Thermal expansion at 300 K: calculated and measured

perovskite KNiF3 (Pm-3m): calculated: r2SCAN+U, quasi-harmonic to first order 14.7 10⁻⁶/K; r2SCAN+U 15.9 10⁻⁶/K | expt.: 18.1 10⁻⁶/K (cubic, single crystal, 295.6 K, from smoothed lattice parameters, X-ray lattice parameter); 16.8 10⁻⁶/K (cubic, single crystal, 275.3 K, from smoothed lattice parameters, X-ray lattice parameter)
PdTe2 (P-3m1): calculated: PET-OMAD-S (machine-learned potential) 13.16 10⁻⁶/K; DFT-PBEsol 12.14 10⁻⁶/K; r2SCAN+rVV10 12.8 10⁻⁶/K | expt.: 12 10⁻⁶/K (Cd(OH)2 (C6) type, along a, 293 to 847 K, high-temperature X-ray diffraction); 30 10⁻⁶/K (Cd(OH)2 (C6) type, along c, 293 to 557 K, high-temperature X-ray diffraction)
Fe3Al (Fm-3m): calculated: DFT-r2SCAN 13.2 10⁻⁶/K; r2SCAN, quasi-harmonic to first order 12.43 10⁻⁶/K | expt.: 19 10⁻⁶/K (DO3); 12.5 10⁻⁶/K
Be2C (Fm-3m): calculated: DFT-PBEsol 6.377 10⁻⁶/K; first-order quasi-harmonic phonons in HSE06 (with r2SCAN's k-mesh correction) 6.7 10⁻⁶/K; DFT-PBE 6.805 10⁻⁶/K | expt.: 10.4 10⁻⁶/K (298 to 1073 K); 10.1 10⁻⁶/K (antifluorite, 298 to 773 K); 10.5 10⁻⁶/K (293 to 973 K, mean)
AuCu3-type LaSn3: calculated: DFT-PBEsol 16.88 10⁻⁶/K; r2SCAN, quasi-harmonic to first order 20.1 10⁻⁶/K; DFT-r2SCAN 23.5 10⁻⁶/K | expt.: 18.8 10⁻⁶/K (293 K)
TbBi (Fm-3m): calculated: PBEsol, quasi-harmonic to first order 11 10⁻⁶/K; DFT-PBEsol 11.6 10⁻⁶/K | expt.: 9.8 10⁻⁶/K (300 K)
α-WB: calculated: PET-OMAD-S (machine-learned potential) 7.317 10⁻⁶/K; DFT-r2SCAN 5.4 10⁻⁶/K; DFT-PBEsol 5.443 10⁻⁶/K | expt.: 6.9 10⁻⁶/K (ceramic)
LaAgSb2 (P4/nmm): calculated: PET-OMAD-S (machine-learned potential) 14.83 10⁻⁶/K; DFT-PBEsol 13.65 10⁻⁶/K | expt.: 15 10⁻⁶/K (single crystal, 300 K, capacitive dilatometry of Bud'ko et al.)
YAB (YAl3(BO3)4): calculated: DFT-r2SCAN 4.3 10⁻⁶/K | expt.: 12.5 10⁻⁶/K (single crystal, along c); 3.88 10⁻⁶/K (single crystal, along a)
zinc-blende InP (F-43m): calculated: DFT-PBE 5.655 10⁻⁶/K; DFT-PBEsol 4.467 10⁻⁶/K; DFT-r2SCAN 4.678 10⁻⁶/K | expt.: 4.6 10⁻⁶/K (sphalerite, 300 K); 4.5 10⁻⁶/K (cubic); 4.75 10⁻⁶/K (288 to 923 K)
tetragonal perovskite PbTiO3: calculated: DFT-r2SCAN 6.4 10⁻⁶/K; DFT-PBEsol 0.26 10⁻⁶/K; PET-OMAD-S (machine-learned potential) 3.173 10⁻⁶/K | expt.: -3.5 10⁻⁶/K (298 K)
rock-salt PbSe: calculated: DFT-PBE 23.56 10⁻⁶/K; r2SCAN+rVV10 20 10⁻⁶/K; DFT (LDA) 16.43 10⁻⁶/K | expt.: 20 10⁻⁶/K (NaCl type); 19.4 10⁻⁶/K (298 K); 19 10⁻⁶/K (298 K); 19.5 10⁻⁶/K (298 K)
w-BN: calculated: DFT-PBEsol 1.642 10⁻⁶/K; DFT-PBE 1.823 10⁻⁶/K; DFT-r2SCAN 1.621 10⁻⁶/K | expt.: 2.7 10⁻⁶/K (wurtzite (w-BN))
Mg2FeH6 (Fm-3m): calculated: PET-OMAD-S (machine-learned potential) 26.91 10⁻⁶/K; DFT-PBEsol 17.71 10⁻⁶/K | expt.: 19.5 10⁻⁶/K (powder, 295 K, high-temperature X-ray diffraction)
NdTaO4 (C2/c): calculated: DFT-r2SCAN 9.5 10⁻⁶/K; r2SCAN, quasi-harmonic to first order 9 10⁻⁶/K | expt.: 9.87 10⁻⁶/K (fergusonite, dilatometry)
hexagonal ReB2 (P63/mmc): calculated: DFT-PBEsol 3.691 10⁻⁶/K; PBEsol, quasi-harmonic to first order 3.8 10⁻⁶/K; DFT-r2SCAN 3.9 10⁻⁶/K | expt.: 4.8 10⁻⁶/K (along c, 300 K, high-temperature X-ray powder diffraction)